Calculated properties

| crystal | space group | case | theory | remark | result | lab value |
|---|---|---|---|---|---|---|
| indium gallium selenide (In3Ga5Se8) | - | nanosheet | r2SCAN+D3(BJ) | doubtful | ionization potential (IP) 6.0 eV | - |
| Ni3TeO6 | R3 | - | PBE | - | max. atomic spin moment m_s 1.577 μ_B | ordered moment 1.93 μB (for Ni, 1.5 K, neutron powder diffraction) |
| Cr2NbMoN4 | P3m1 | +1.5% biaxial strain in the (0001) plane, other dimensions held | PBEsol | - | density of electronic states g(E) within roughly 0.2 eV on either side of the Fermi level 0.521 states/eV per atom; strain energy per atom 9.793 meV/atom; average in-plane normal stress (+ tensile, − compressive) 11.37 GPa | - |
| Ir-Co compound IrCo | R-3m | ε_biax = -1.6% in the (0001) plane | WC | - | magnetic moment 0.0 Bohr magnetons per atom | - |
| strontium titanium niobium oxide (Sr2TiNbO6) | P4/mmm | - | vdW-DF-cx | - | density of electronic states g(E) within roughly 0.2 eV on either side of the Fermi level 0.201 states/eV per atom | - |
| gallium aluminum arsenide (GaAlAs2) | P-4m2 | ε_biax = -4.5% in the (001) plane | PBEsol | - | theoretical energy gap 0.9 eV | - |
| aluminum indium nitride (AlIn3N4) | P-43m | - | SevenNet-l3i5 (machine-learned potential) | - | V/N 15 Å3/atom | - |
| Fe-Pt-Ni compound Fe2PtNi | Cmmm | ε_biax = -1% in the (010) plane | PBEsol | - | V/N 12 Å3/atom | - |